Computed values

[G0W0 with spin-orbit coupling] Sc₂GaAlTe₆ [Pmn2₁, orthorhombic]: computed band gap = 1.6 eV
[r²SCAN+rVV10] LiAlC (0001) surface [R3̄m, rhombohedral]: surface energy = 0.2 J/m2
[r2SCAN] cadmium aluminum sulfide [Pnma, orthorhombic]: computed band gap = 2.7 eV; vs expt.: CdAl2S4 (tetragonal, I-4): band gap = 4.2 eV (approximate)
[r²SCAN+rVV10] Hf₄Se₇S [P3m1, trigonal]: shear modulus G = 25 GPa, tensile modulus = 61 GPa
[r²SCAN+rVV10] GdW₁₇S₃₆ [P6̄m2, hexagonal]: E_form = -0.9 eV per atom
[r2SCAN] Zr₁₃N₁₄ [C2/m, monoclinic]: cell volume per atom = 13 A^3/atom
[r²SCAN+rVV10] AlV2Se4 [P21/m]: net spin moment = 0.0 μB/atom
[r2SCAN] LaRh₂P₂ (101) surface [P4/nmm, tetragonal]: surface energy = 1.0 J/m2
[r2SCAN] ScAl₃C₃ [P6₃/mmc, hexagonal]: cell volume per atom = 12 A^3/atom; vs expt.: volume = 11.68 Å³/atom (diffraction)
[r2SCAN] TaCo [Pm-3m]: calculated density = 13.75 g/cm^3, formation energy ΔEcp relative to the most competing phases = -59 meV per atom, cohesive energy (E_coh) = 6.55 eV per atom, total density of states (TDOS) at EF = 0.28 per eV per atom
[r²SCAN+U] HgCrO4 [P21/c]: shear modulus G = 15 GPa, tensile modulus = 38 GPa
[r2SCAN] Hf₈C₂O (110) surface [C2/m, monoclinic]: surface energy = 2.1 J/m2
[r2SCAN] Si2BP [I-42d], (112) surface: surface energy = 1.7 J/m2
[PBEsol] Na₇O₂(PO₄) [Cc, monoclinic]: incompressibility = 44 GPa
[HSE06] SnGeSi₂As₄ [C2/m, monoclinic]: computed direct gap Eg^dir = 0.20 eV, bandgap calculated with spin–orbit coupling (SOC) = 0.19 eV
[r²SCAN+rVV10] AuRuTe₄ (100) surface [P2/m, monoclinic]: work function φ = 5.2 eV
[r2SCAN] HgZnBe₂Te₄ (100) surface [I4̄, tetragonal]: surface energy = 0.5 J/m2
[r2SCAN] TiMoGa₂Ge₂ [P1, triclinic]: net spin moment = 0.0 μB/atom
[PBEsol] CsRh₄Ge₃ [P4/mmm, tetragonal]: cell volume per atom = 21 A^3/atom
[r²SCAN+rVV10] ScHf₃P₄ [Pm3̄m, cubic] (remark: with spin-orbit coupling): formation energy ΔEcp relative to the most competing phases = 41 meV per atom
[PBEsol] Ni₂Ir₃Zn₃ [P4/mmm, tetragonal]: E_form = -0.2 eV per atom
[r²SCAN+rVV10] In₄N₃ [I4̄m2, tetragonal]: surface energy weighted by Wulff facet area fractions = 1.17 J/m2, fractional area of the dominant set of symmetry-equivalent faces on the Wulff polyhedron = 48 %, equilibrium crystal shape (ECS) flatness = 1.72, elongation ratio of the Wulff shape = 1, formation energy at a particle size of 5 nm = 0.103 eV per atom
[r²SCAN+rVV10] CdZn₃S₄ (110) surface [Pmn2₁, orthorhombic]: surface energy = 0.6 J/m2
[r2SCAN] SrLaY₄O₈ [Pmn2₁, orthorhombic]: shear modulus G = 67 GPa, tensile modulus = 169 GPa